Calculated properties

## TiHfCN (P4/mmm)
DFT (PBEsol) results
resistivity ρ at 300 K: 14.7 μΩ·cm

## cubic Laves phase Mo2Zr, ε_biax = +2.4% in the (001) plane
r2SCAN meta-GGA results
resistivity ρ at 300 K: 14.1 μΩ·cm

## HfRh3 (Pm-3m), -1.2% biaxial strain in the (001) plane
DFT (PBEsol) results
resistivity ρ at 300 K: 10.6 μΩ·cm

## body-centered cubic Mo, +4.5% shear deformation between [110] and [001]
r2SCAN meta-GGA results
resistivity ρ at 300 K: 5.4 μΩ·cm
measured: unstrained Mo (Im-3m): resistivity = 5.2 μΩ cm (bulk)

## TaWN2 (P-6m2)
DFT (PBEsol) results
remark: doubtful
resistivity ρ at 300 K: 28.4 μΩ·cm

## rhombohedral Mo3Ta2 (R-3m)
DFT (PBEsol) results
resistivity ρ at 300 K: 5.5 μΩ·cm
measured: Mo0.6Ta0.4 (alloy, Im-3m): resistivity = 21.2 μΩ cm (273 K, dc four-probe)

## hexagonal ordered Hf0.5Zr0.5N (P-6m2)
r2SCAN meta-GGA results
resistivity ρ at 300 K: 20.0 μΩ·cm

## orthorhombic WTaSi4 (Cmmm)
DFT (PBEsol) results
resistivity ρ at 300 K: 12.1 μΩ·cm

## hexagonal AlSc2 (P6_3/mmc)
DFT (PBEsol) results
remark: doubtful
resistivity ρ at 300 K: 79.2 μΩ·cm

## TiMoSiC (P63mc)
DFT (PBEsol) results
resistivity ρ at 300 K: 28.6 μΩ·cm

## A15 Mo3Al (Pm-3n)
DFT (PBEsol) results
resistivity ρ at 300 K: 19.5 μΩ·cm
measured: resistivity = 45.9 μΩ cm (293 K)

## trigonal Al2LaGe2 (P-3m1), +1% [0001] uniaxial strain
DFT (PBEsol) results
resistivity ρ at 300 K: 22.2 μΩ·cm